{"compound": "Sr₆Sn₂Ge", "space_group": "No. 189", "method": "r2SCAN", "V/N [A^3/atom]": 36.9}
{"compound": "Li2NpBr6", "space_group": "P-31m", "method": "r²SCAN+rVV10", "V/N [A^3/atom]": 28.1}
{"compound": "Na₃ScSb₂Te₆", "space_group": "No. 12", "method": "r²SCAN+rVV10", "V/N [A^3/atom]": 30.3}
{"compound": "RbPbYTe3", "space_group": "P21/m", "method": "r²SCAN+rVV10", "V/N [A^3/atom]": 39.0}
{"compound": "Rb₂CaCd₂O₄", "space_group": "No. 12", "method": "r2SCAN", "V/N [A^3/atom]": 18.8}
{"compound": "MgNiIn5", "space_group": "P4/mmm", "method": "r2SCAN", "V/N [A^3/atom]": 22.0}
{"compound": "Rb7O2BrCl2", "space_group": "Imm2", "method": "r²SCAN+rVV10", "V/N [A^3/atom]": 33.8}
{"compound": "TaIrSi", "space_group": "No. 62", "experiment": "volume 14.64 Å³/atom (diffraction)", "method": "r2SCAN", "V/N [A^3/atom]": 14.7}
{"compound": "gallium antimonate (GaSbO₄)", "space_group": "No. 109", "method": "r2SCAN", "V/N [A^3/atom]": 10.8}
{"compound": "Ca2MgSb2", "space_group": "P21/c", "method": "r²SCAN+rVV10", "V/N [A^3/atom]": 29.8}
{"compound": "Sr2MgGa4Ge3", "space_group": "P-4m2", "method": "r2SCAN", "V/N [A^3/atom]": 22.4}
{"compound": "La₂RhGe₃", "space_group": "No. 191", "method": "r2SCAN", "V/N [A^3/atom]": 22.9}
{"compound": "Al₂SnTe", "space_group": "No. 122", "method": "r²SCAN+rVV10", "V/N [A^3/atom]": 30.0}
{"compound": "CsCoFe₂Cl₈", "space_group": "No. 2", "method": "r²SCAN+U+rVV10", "V/N [A^3/atom]": 27.2}
{"compound": "Ru₄Rh₅", "space_group": "No. 139", "method": "r2SCAN", "V/N [A^3/atom]": 13.6}
{"compound": "Pb₂HgF₆", "space_group": "No. 71", "method": "r2SCAN", "V/N [A^3/atom]": 16.2}
{"compound": "K₂AgPa₂Se₆", "space_group": "No. 15", "method": "r²SCAN+rVV10", "V/N [A^3/atom]": 31.6}
{"compound": "AgBS₄O₁₄", "space_group": "No. 14", "method": "r2SCAN", "V/N [A^3/atom]": 14.5}
{"compound": "Tl3NpSb2Te6", "space_group": "C2/m", "method": "r²SCAN+rVV10", "V/N [A^3/atom]": 34.3}
{"compound": "MnRhAs", "space_group": "No. 14", "experiment": "MnRhAs (P-62m): volume 15.02 Å³/atom (diffraction)", "method": "r2SCAN", "V/N [A^3/atom]": 15.7}
{"compound": "elpasolite Cs2NaLaF6", "space_group": "Fm-3m", "method": "r2SCAN", "V/N [A^3/atom]": 19.8}
{"compound": "La5Sn3N", "space_group": "P63/mcm", "method": "r2SCAN", "V/N [A^3/atom]": 29.7}
{"compound": "AgFe₂I₆Cl₂", "space_group": "No. 147", "method": "r²SCAN+U+rVV10", "V/N [A^3/atom]": 37.6}
{"compound": "C₇H₇IO₂", "space_group": "No. 4", "experiment": "volume 11.29 Å³/atom (100 K, diffraction)", "method": "r²SCAN+rVV10", "V/N [A^3/atom]": 10.7}